Calculated properties

| crystal | space group | system | functional | remark | result | experiment |
|---|---|---|---|---|---|---|
| ordered Sc₀.₅Al₀.₅N | Pna2₁ | (100) plane strained biaxially by -0.75% | PBEsol | - | wavenumber of the lowest-lying optical phonon at the Brillouin zone centre (negative if imaginary) 142.5 1/cm; average ε_∞ 5.983; n_∞ (orientational average) 2.446 | - |
| SnGeTe2 | P21/m | - | LDA | doubtful: the gap is so narrow that the bands may be inverted | conduction-band effective mass 0.13 m0 | - |
| hexagonal CuSe | - | - | PBE+D3(BJ) | - | lattice parameter a 3.984 angstrom; lattice parameter c 17.23 angstrom; calculated density 5.994 g/cc; average nearest-neighbor distance ⟨d_NN⟩ 2.360 angstrom; shortest interatomic distance involving Cu 2.300 angstrom | a = 3.938, c = 17.25 Å (diffraction), density 6.12 g/cm³ (klockmannite, calculated from X-ray cell) |
| Al1 La2 Lu1 O6 | R3̄ | - | SevenNet-l3i5 (machine-learned potential) | - | formation energy from the elements -3.4 eV/atom | - |
| Al3 B1 C1 Pt3 | Amm2 | - | PBE | - | mean atomic volume 15 Å3/atom | - |
| Cr2 Se3 | R3̄ | +2.25% [0001] uniaxial strain | SCAN | - | magnetic moment per atom 0.0 μ_B/atom | - |
| O2 P2 W1 Zr1 | Cm | - | PBE | - | lattice parameter a 17.06 angstrom; cell parameter along the b axis 3.753 angstrom; lattice parameter c 7.374 angstrom; calculated density 5.396 g/cc; average nearest-neighbor distance ⟨d_NN⟩ 2.082 angstrom; β (conventional cell) 105.8 degrees | - |
| Ru1 Se2 | Pnnm | - | PBE+D3(BJ) | - | calculated band gap 0.7 eV | Ru1 Se2 (Pa-3): band gap 0.76 eV (single crystal, optical absorption) |
| ordered Ta₀.₅Nb₀.₅N | Pm | (001) plane strained biaxially by +2% | PBE | - | mean atomic volume 11 Å3/atom | - |
| Cr1 F5 Ga1 | Immm | (010) plane strained biaxially by +3% | PBEsol | - | magnetic moment per atom 0.6 μ_B/atom | - |
| Mg1 P2 S6 Sn1 | - | sheet | LDA | - | E_vac − E_CBM 4.2 eV | - |
| ordered Ge₀.₅SiSn₀.₅C | Cm | (100) plane strained biaxially by -1.5% | PBEsol | - | mean atomic volume 15 Å3/atom | - |